Calculated properties

We ran HSE06 on Cd₅MgTe₆ (R3, No. 146) and found that its calculated bandgap is 1.82 eV. When Ca2YCu3 (P4/mmm) (on the lattice of Ca2YZn3) is calculated with revTPSS, the calculated bandgap is 0.00 eV. We ran r2SCAN on WMoTi₄C₄ (Pm, No. 6) (+1.5% biaxial strain in the (001) plane, other dimensions held) and found that its calculated bandgap is 0.00 eV. When AlIn₂As₃ (P-3m1, No. 164) is calculated with PBEsol, the calculated bandgap is 0.00 eV. When r-boron nitride (at 4.5 GPa) is calculated with DD-r²SCANH, the calculated bandgap is 6.07 eV. When BN (3-layer polytype, R3m) at ambient pressure is measured, the optical gap is 5.95 eV (8 K, micro-photoluminescence). When TeSe2 (R-3m) (+1% biaxial strain in the (0001) plane) is calculated with LDA (VWN), the calculated bandgap is 0.00 eV. When PtTiSr (P4/nmm, No. 129) (on the lattice of SrHfPt) is calculated with WC, the calculated bandgap is 0.00 eV. We ran DD-RSH-CAM on Cs₂SbOF₅ (I4mm, No. 107) and found that its calculated bandgap is 8.82 eV. When ZnAgY (P-6m2, No. 187) is calculated with HSE06, the calculated bandgap is 0.00 eV. We ran HSE03 on RuMg₃ (P6₃/mmc, No. 194) and found that its calculated bandgap is 0.00 eV. When MgCaS₂ (P4/mmm, No. 123) (+1.2% biaxial strain in the (001) plane) is calculated with LC-ωPBE, the calculated bandgap is 8.09 eV. When rhombohedral yttrium oxide chloride is calculated with DSH, the calculated bandgap is 7.57 eV. When CdCu₂SiS₂Te₂ (Fmm2, No. 42) is calculated with HSE06, the calculated bandgap is 1.17 eV. We ran PBEsol on NbSbP₂O₁₀ (P4mm, No. 99) (+1.6% biaxial strain in the (001) plane) and found that its calculated bandgap is 1.05 eV. We ran HSE06 on V₃WC₄ (Amm2, No. 38) (on the lattice of WSi3C4) and found that its calculated bandgap is 0.00 eV. We ran r²SCAN+D3(BJ) on Al₂MgSe₄ (I-42m, No. 121) and found that its calculated bandgap is 2.77 eV. When SrSnO3 (Cmcm) is calculated with HSE03, the calculated bandgap is 3.87 eV. Experiment gives SrSnO3 (Pnma) a band gap of 4.0 eV (approximate value). We ran DD-PBE0 on Bi₂Zn₃Sr₃AsH₃ (R3, No. 146) and found that its calculated bandgap is 1.18 eV. We ran r²SCAN+rVV10 on nickel thiogallate (NiGa₂S₄) (I-4, No. 82) (remark: doubtful: the run may have ended in a false, metastable or unconverged electronic or spin state) and found that its calculated bandgap is 0.00 eV. In the lab, NiGa2S4 (trigonal layered, P-3m1) shows an optical gap of 1.5 eV (single crystal, reflectance with Kramers-Kronig analysis). When tetragonal CHN (at 4.5 GPa) is calculated with HSE06+D3, the calculated bandgap is 7.58 eV. When inverse perovskite InTi₃N is calculated with HISS, the calculated bandgap is 0.00 eV. When zirconium(II) oxide (ZrO) (Fm-3m, No. 225) (on the lattice of ZrC) is calculated with MS0, the calculated bandgap is 0.00 eV. We ran vdW-DF-cx on Pb₂Cs₂Br₃Cl₃ (Cm, No. 8) and found that its calculated bandgap is 3.02 eV. In the lab, CsPbBr1.5Cl1.5 (alloy, Pnma) shows a band gap of 2.72 eV. When CdMg₃O₄ (Cmmm, No. 65) is calculated with HSE06, the calculated bandgap is 3.97 eV.